DFT results

hybrid DFT (HSE06) gives tetragonal LuAg<sub>2</sub>GaS<sub>4</sub> (space group I-4) a computed band gap of 2.7 eV. LC-ωPBE gives monoclinic Cd<sub>2</sub>Hg<sub>3</sub>ZnS<sub>6</sub> (space group Cm) a computed band gap of 6.1 eV. DFT-PBEsol predicts that ZnHfPtPd (space group F-43m) (on the lattice of MgHfPtPd) has a computed band gap of 0.0 eV. DD-r2SCANH predicts that CsRb2Ir3S6 (space group Cm) has a computed band gap of 2.4 eV. Experimentally, Ba3GeS4O (orthorhombic) has a band gap of 3.63 eV. TASK gives rhombohedral Ba<sub>3</sub>GeS<sub>4</sub>O (space group R3m) a computed band gap of 3.9 eV. DFT (LDA) gives triclinic Bi<sub>2</sub>AsPSe<sub>8</sub> (space group P1) (remark: doubtful: the gap is so narrow that the bands may be crossed or inverted) a computed band gap of 0.1 eV. PBEsol+SOC gives tetragonal NaAlVO<sub>4</sub> (space group I-4) a computed band gap of 0.0 eV. hybrid DFT (HSE06) gives MoSi3C4 (space group P3m1) a computed band gap of 0.0 eV. hybrid DFT (HSE06) gives rhombohedral Ca<sub>2</sub>BiI (space group R-3m) a computed band gap of 1.7 eV. HSE06+D3(BJ) gives rhombohedral rubidium hexachlorozirconate (Rb<sub>2</sub>ZrCl<sub>6</sub>) (space group R-3) (+3.6% biaxial (11-20) strain at constant perpendicular cell length) (remark: doubtful: a control may not isolate what it is meant to, or may not be quite as described) a computed band gap of 4.9 eV. SCAN0 predicts that HfTi2Ru3Fe3Ge3 (space group Imm2) has a computed band gap of 2.5 eV. HISS gives orthorhombic Pb<sub>2</sub>CdS<sub>3</sub> (space group Immm) a computed band gap of 1.4 eV. DD-r2SCANH predicts that Cs2Mg3SiAs4 (space group C222) has a computed band gap of 2.2 eV. HISS predicts that cubic BaSr<sub>3</sub>O<sub>4</sub> (space group Pm-3m) ((001) in-plane biaxial strain of +1%) has a computed band gap of 4.5 eV. Experimentally, unstrained Se (grey (trigonal), P3121) has a band gap of 1.8 eV. HSE06+D3(BJ) gives trigonal selenium (Se) (space group P3<sub>1</sub>21) ([11-20]–[0001] shear strain: +2.25%) a computed band gap of 1.1 eV. HSE12s+SOC gives Cu2GeSTe2 (space group Cm) a computed band gap of 0.0 eV. hybrid DFT (HSE06) predicts that orthorhombic HCdOF (space group Pnma) has a computed band gap of 3.7 eV. hybrid DFT (HSE06) predicts that tetragonal CuGa<sub>3</sub>As<sub>2</sub>Se<sub>2</sub> (space group P-4m2) has a computed band gap of 1.0 eV. When unstrained MnO (Fm-3m) is measured, the band gap is 3.6 eV. hybrid DFT (HSE06) predicts that orthorhombic manganese(II) oxide (MnO) (space group Cmc2<sub>1</sub>) (-3% biaxial (001) strain at constant perpendicular cell length) has a computed band gap of 1.9 eV. hybrid DFT (HSE06) gives cubic Ti<sub>3</sub>Ag (space group Pm-3n) a computed band gap of 0.0 eV. DFT (r2SCAN) predicts that cubic CoNiZnSn (space group F-43m) has a computed band gap of 0.0 eV. hybrid DFT (HSE06) predicts that monoclinic Ag<sub>3</sub>In<sub>2</sub>GaTe<sub>6</sub> (space group C2) has a computed band gap of 0.6 eV. HISS predicts that Au2ZnSnSTe3 (space group Cm) (remark: doubtful) has a computed band gap of 0.2 eV. HSEsol predicts that tetragonal SrIr<sub>2</sub>In<sub>2</sub> (space group I4/mmm) has a computed band gap of 0.0 eV.